Calculations on a Ge-for-Al substitution (GeAl) (site 3 of 4) in monoclinic Al₄AsIn₃P₆ (space group Cm) (1 in every 12 substituted) with HSE06 yield a computed maximum gap around the Fermi energy of 1.687 eV and a computed E_gap (HOMO-LUMO) of 0.000 eV. With vdW-DF3-opt2, we obtain for Sn substituting for Si in BeAg2SiS4 (space group I-4) (1 in 5) a computed maximum gap around the Fermi energy of 1.689 eV and a computed E_gap (HOMO-LUMO) of 1.689 eV. With r2SCAN+rVV10, we obtain for an As-for-Se substitution (AsSe) (site 3 of 3) in monoclinic ordered SiS₀.₅Se₁.₅ (space group Cm) (1 in every 18 substituted) (remark: doubtful) a computed maximum gap around the Fermi energy of 1.333 eV. Calculations on monoclinic ordered HfSnS₂.₅Se₁.₅ (space group Pm) with DSH yield a computed maximum gap around the Fermi energy of 1.551 eV and a computed E_gap (HOMO-LUMO) of 1.551 eV. With r²SCAN, we obtain for a neutral missing Sc atom (VSc) (site 1 of 4) in monoclinic AlIn₂N₇Sc₄ (space group Cm) (42-atom supercell) (remark: doubtful: the moment doesn't fit the electron count, so bands are partly filled on this k-mesh) a computed maximum gap around the Fermi energy of 1.728 eV and a computed E_gap (HOMO-LUMO) of 0.000 eV. Calculations on a Ga-for-Zn substitution (GaZn) in monoclinic CaO₅TeZn (space group C2/c) (1 in every 4 substituted) with PBEsol yield a computed maximum gap around the Fermi energy of 1.594 eV and a computed E_gap (HOMO-LUMO) of 0.000 eV. With M11, we obtain for a Ca-for-Mg substitution (CaMg) (site 1 of 2) in rhombohedral CsH₃Mg (space group R3̄m) (16.7% Ca substitution) (remark: doubtful: differences from other cells or methods may come from unequal k-meshes, smearings or other settings) a computed maximum gap around the Fermi energy of 9.010 eV and a computed E_gap (HOMO-LUMO) of 9.010 eV. With HSE06+D3(BJ), we obtain for a neutral missing Te atom (VTe) (4-fold site) in monoclinic Ga₂Te₅ (space group C2/m) (35-atom supercell) a computed maximum gap around the Fermi energy of 0.580 eV and a computed E_gap (HOMO-LUMO) of 0.000 eV. In experiments on Ga2Te5 (I4/m), the smallest direct gap is 1.36 eV (film, optical absorption corrected for scattering).